Simulation summary

Compound, Symmetry, System, Method, Remark, Mean atomic volume [Å³/atom], measured
KCoS2, R3m, -, r2SCAN meta-GGA, -, 18.3, -
ordered Ge0.4Si0.6, P6_3/mmc, -, AM05, -, 17.8, -
Ca2VAsO7, Cm, -0.5% uniaxial strain along [100], PET-MAD-S 1.6 (machine-learned potential), -, 14.5, -
BaIn2P2, R-3m, -, DFT (PBEsol), -, 27.3, "BaIn2P2 (P21/m): volume 26.92 Å³/atom (90 K, diffraction)"
FePt2Ni, Cmmm, -, HSE06 hybrid DFT, -, 13.8, -
Ce3SnO8, Pm-3m, -, r2SCAN meta-GGA, -, 12.9, -
Bi2O3, R-3c, -, PET-OMAD-S (machine-learned potential), -, 15.8, Bi2O3 (P-421c): volume 16.91 Å³/atom (diffraction)
La3Y2Ta2O12, Cm, -, r2SCAN+D3(BJ)-ATM, -, 14.6, -
GaPS3Se, P1, -, DFT (PBEsol), -, 22.9, -
Y4Fe4B3C, I4mm, -, PET-OMat-S (machine-learned potential), doubtful: it relaxed to a cell whose proportions differ from the given one's by over 8%, 15.8, -
ZrNb2Pt, P4_2/mmc, -, DFT (PBEsol), -, 17.7, -
SrCu2O3, Cmmm, -, HSE06 hybrid DFT, -, 13.3, -
Sr3PbSe4, Pmmm, -, r2SCAN meta-GGA, -, 30.6, -
Al8PAs3Sb4, R3m, -, r2SCAN meta-GGA, -, 25.8, -
CaAs2, P21/m, -, MS0, -, 23.4, -
Cu2AlBSe4, I-4, +3% uniaxial strain along [001], HSEsol, -, 19.0, -
Pt5In, P-62m, -1.6% biaxial strain in the (0001) plane, PET-OMat-S (machine-learned potential), -, 16.1, -
W5Cr, P4/mmm, -, HISS, -, 15.0, -
Cd4S3Te, P-4m2, -, PET-OMat-S (machine-learned potential), -, 28.5, -
VRu, Cmmm, -, r2SCAN meta-GGA, -, 13.4, VRu (Pm-3m): volume 13.37 Å³/atom (diffraction)
TaVMoIr, F-43m, -, HSE06 hybrid DFT, -, 15.0, -
In4AlPAs4, Imm2, -, DFT (PBEsol), -, 26.4, -
SiAs, I4mm, -, GAM, -, 18.5, -
SrGa2P2, R-3m, -, DFT (PBEsol), -, 21.9, -
Cd3HgSTe3, P3m1, -0.5% uniaxial strain along [11-20], DFT-LDA, -, 30.8, -
NS, P21/c, -, PBEsol+D4, -, 15.2, -
Cd2MgS2Te, Imm2, -, HSE06 hybrid DFT, -, 27.6, -
ordered LiCl0.75Br0.25, Pm-3m, -, WC, -, 17.3, -
Fe4Al3Si, P4/mmm, -, HSE06 hybrid DFT, doubtful: it relaxed to a cell whose proportions differ from the given one's by over 8%, 12.0, -
Hf3GeO8, I-42m, -, r2SCAN+D3(BJ), -, 10.7, -
In2Ga2Se3Te, R3m, -, SevenNet-l3i5+D3(BJ) (machine-learned potential), -, 28.6, -
Mn5Sn, Cmmm, -, PET-OMat-S (machine-learned potential), -, 12.7, -